At the AM05 level, MgWSe4 (P2/c) shows an average volume per atom of 23 A^3/atom.
According to DFT (PBEsol), VCrRuGa (F-43m, #216) (remark: doubtful) has an average volume per atom of 13 A^3/atom.
At the DFT (PBEsol) level, Cu6AsPS4Se4 (Amm2, #38) shows an average volume per atom of 19 A^3/atom.
Measurements on RbAg3Se2 (C2/m) find a volume of 24.75 Å³/atom (diffraction). At the DFT (r2SCAN) level, RbAg3Se2 (C2/m, #12) shows an average volume per atom of 25 A^3/atom.
At the DFT (PBEsol) level, Ce2Mn3FeGe4 (C222, #21) shows an average volume per atom of 16 A^3/atom.
According to hybrid DFT (HSE06), WMoRu5Ir (Amm2, #38) has an average volume per atom of 14 A^3/atom.
According to SevenNet-l3i5 (machine-learned potential), YSc2Te4 (C2/m) has an average volume per atom of 31 A^3/atom.
According to SevenNet-0 (machine-learned potential), Ba3Ru2ZnO9 (P-3m1, #164) has an average volume per atom of 14 A^3/atom.
According to DFT (r2SCAN), HfTaSi (Fmmm, #69) has an average volume per atom of 18 A^3/atom.
At the r2SCAN+D3(BJ) level, Sr2LuNbO6 (P21/c) shows an average volume per atom of 14 A^3/atom.
At the DFT-LDA level, Ca4S3 (R-3m, #166) shows an average volume per atom of 24 A^3/atom.
At the hybrid DFT (HSE06) level, TaNbMo10 (C2/m, #12) shows an average volume per atom of 16 A^3/atom.
At the DFT (r2SCAN) level, Mn3CuIn4 (I4/mmm, #139) (remark: not the ground state; doubtful) shows an average volume per atom of 18 A^3/atom.
According to DFT (r2SCAN), In2Al2PSbAs2 (Cmm2, #35) has an average volume per atom of 26 A^3/atom.
At the r2SCAN+D3(BJ) level, Mg3BeC2 (Pn-3m, #224) shows an average volume per atom of 12 A^3/atom.
At the DFT (r2SCAN) level, Li3MnPt4Sn4 (P-43m) (remark: not the ground state) shows an average volume per atom of 20 A^3/atom.
When EuH2 (Pnma) is measured, the volume is 14.20 Å³/atom (diffraction). According to PET-OMat-S (machine-learned potential), EuH2 (Pnma) has an average volume per atom of 13 A^3/atom.
According to hybrid DFT (HSE06), Ca2AuO2Cl (R-3m, #166) has an average volume per atom of 19 A^3/atom.
At the DFT (PBEsol) level, dititanium carbide (Pnma, #62) shows an average volume per atom of 13 A^3/atom.
At the r2SCAN+SOC level, BaSrCaLaTe4 (P2/m, #10) shows an average volume per atom of 37 A^3/atom.
According to PET-OMat-S (machine-learned potential), Ga6AlBN4As4 (P1, #1) has an average volume per atom of 16 A^3/atom.
At the PET-OMat-S (machine-learned potential) level, WPd8 (I4/mmm, #139) shows an average volume per atom of 15 A^3/atom.
According to DFT (r2SCAN), Mn2Co4Ga2C (I4/mmm, #139) (remark: doubtful: it relaxed to a cell whose proportions differ from the given one's by over 8%) has an average volume per atom of 11 A^3/atom.
At the hybrid DFT (HSE06) level, Cu2CdSiTe4 (Pmn2_1, #31) shows an average volume per atom of 28 A^3/atom.